Computed values

We ran r2SCAN on Al3ScO6 (space group Cm, No. 8) and found that its volume per atom is 10 A^3/atom.

We ran MACE-MPA-0+D3(BJ) (machine-learned potential) on ordered Al0.875In0.125N (space group P3m1, No. 156) and found that its volume per atom is 11 A^3/atom.

We ran SevenNet-0+D3(BJ) (machine-learned potential) on SnHfO4 (space group Cmmm, No. 65) and found that its volume per atom is 12 A^3/atom.

We ran EAM (force field) on 4H-Cu (space group P63/mmc) and found that its volume per atom is 12 A^3/atom. Measurements on Cu (Fm-3m) find a volume of 11.50 Å³/atom (diffraction).

When NbMnB2 (space group Amm2) is calculated with PBE, the volume per atom is 10 A^3/atom.

We ran PBE on SnGe (space group F-43m) and found that its volume per atom is 30 A^3/atom.

We ran PBE+D3(BJ) on chalcopyrite InCuTe2 and found that its volume per atom is 30 A^3/atom. Experiment gives InCuTe2 (I-42d) a volume of 29.33 Å³/atom (diffraction).

When tetragonal TlS (space group I4/mcm) is calculated with PBEsol, the volume per atom is 25 A^3/atom. In experiments on it, the volume is 25.76 Å³/atom (diffraction).

We ran PBE on FeMo2 (space group Fmmm, No. 69) and found that its volume per atom is 14 A^3/atom.

When TaBaO3 (space group Pm-3m, No. 221) is calculated with PBEsol, the volume per atom is 13 A^3/atom.

We ran PBEsol on RbBSe3 (space group P21/c, No. 14) and found that its volume per atom is 26 A^3/atom. Experimentally, it has a volume of 26.77 Å³/atom (diffraction).

When trigonal NbLiO3 is calculated with MACE-MPA-0 (machine-learned potential), the volume per atom is 11 A^3/atom. When NbLiO3 (R3c) is measured, the volume is 10.62 Å³/atom (300 K, diffraction).

When InGaSe2 (space group P4/nbm) is calculated with PBEsol, the volume per atom is 24 A^3/atom.

When CdYCsSe3 (space group Cmcm, No. 63) is calculated with PBE, the volume per atom is 33 A^3/atom. Experiment gives it a volume of 30.91 Å³/atom (153 K, diffraction).

We ran SevenNet-l3i5 (machine-learned potential) on Cu2La2SrBaB2O10 (space group P4, No. 75) and found that its volume per atom is 13 A^3/atom.

When Al3Ni (space group C2/m, No. 12) is calculated with EAM (force field), the volume per atom is 15 A^3/atom.

We ran SevenNet-l3i5 (machine-learned potential) on ilmenite-type SnZnO3 and found that its volume per atom is 12 A^3/atom.

We ran r2SCAN on Bi2Ag9Au (space group Cmmm, No. 65) and found that its volume per atom is 19 A^3/atom.

When Ba3CaTi4O12 (space group Im-3m) is calculated with rigid-ion Morse (force field), the volume per atom is 12 A^3/atom.

We ran LDA on NaInH2O2 (space group C2) (remark: doubtful) and found that its volume per atom is 11 A^3/atom.

When zinc-blende SiGe (space group F-43m) is calculated with r2SCAN, the volume per atom is 21 A^3/atom.

When Al3AsSb2 (space group P3m1) is calculated with PET-OMAD-S (machine-learned potential), the volume per atom is 27 A^3/atom.

We ran LAK on Al5YN6 (space group C2/m, No. 12) and found that its volume per atom is 10 A^3/atom.

When TaSi2 (space group I4/mmm) is calculated with CHGNet 0.3.0 (machine-learned potential), the volume per atom is 15 A^3/atom. When TaSi2 (P6422) is measured, the volume is 14.47 Å³/atom (diffraction).

When Zn2HgMgO4 (space group P3m1, No. 156) is calculated with PBE, the volume per atom is 14 A^3/atom.

When Zr4C3N (space group Pm-3m, No. 221) is calculated with PBEsol, the volume per atom is 13 A^3/atom.

When WHfO4 (space group P21, No. 4) is calculated with PBE, the volume per atom is 11 A^3/atom.

When ZrHf2CN2 (space group P-3m1, No. 164) is calculated with PET-OMat-S (machine-learned potential), the volume per atom is 12 A^3/atom.

When ordered Sn0.25Si0.25Ge0.5 (space group P-4m2, No. 115) is calculated with LDA, the volume per atom is 24 A^3/atom.

When ZrCuSn2 (space group P4/nmm) is calculated with PBEsol, the volume per atom is 20 A^3/atom.

We ran PBEsol on ordered ZnSe0.5Te0.5 (space group P3m1, No. 156) and found that its volume per atom is 25 A^3/atom.

When AuO2 (space group I41/amd, No. 141) is calculated with SevenNet-l3i5 (machine-learned potential), the volume per atom is 15 A^3/atom.